PtF5 (P21/c): theory against experiment

Volume: calculated: r²SCAN+rVV10 12.52 Å³/atom | lab: 14.00 Å³/atom (293 K, diffraction)